Ruddlesden-Popper Ba4Zr3S10 in I4/mmm, no. 139 was studied in PBEsol, where its calculated band gap Eg equals 0.29 eV. Within PBEsol, Hf6NO in R-3, no. 148 (at 6 gigapascals) is found to have a D(E) averaged from about 0.2 eV below to about 0.2 eV above EF of 0.506 states/eV per atom. MgAl2P2 in P63/mmc, no. 194 (in the MgIn2P2 lattice) was studied in PBEsol+D3(BJ), where its D(E) averaged from about 0.2 eV below to about 0.2 eV above EF equals 0.045 states/eV per atom. Pb5CdTe6 in P-3m1 (at 2 GPa) was studied in HSE06, where its calculated band gap Eg equals 0.89 eV. GeSn10C3 in R3m, no. 160 was studied in rev-vdW-DF2, where its crystal density equals 6.559 g/cm3, its average nearest-neighbor distance equals 2.580 angstrom, its lattice constant a equals 3.471 angstrom, its unit-cell edge length c equals 94.33 angstrom and its average distance from the Sn site to its first coordination shell equals 2.969 angstrom. Cu2HgIn2S5 in Cm, no. 8 was studied in MACE-MPA-0 (machine-learned potential) (remark: without LO-TO splitting), where its highest-frequency Γ mode without LO–TO splitting equals 315 cm-1. Within PBEsol, hcp V in P63/mmc, no. 194 is found to have a mean atomic volume of 13.3 Å^3/atom. In the lab, V (Im-3m) shows a volume of 13.89 Å³/atom (diffraction). Within MACE-MPA-0 (machine-learned potential), Mo4CoNi3Si4 in Pm, no. 6 is found to have a lowest ω_opt(Γ) (< 0 if imaginary) of 118.7 cm-1.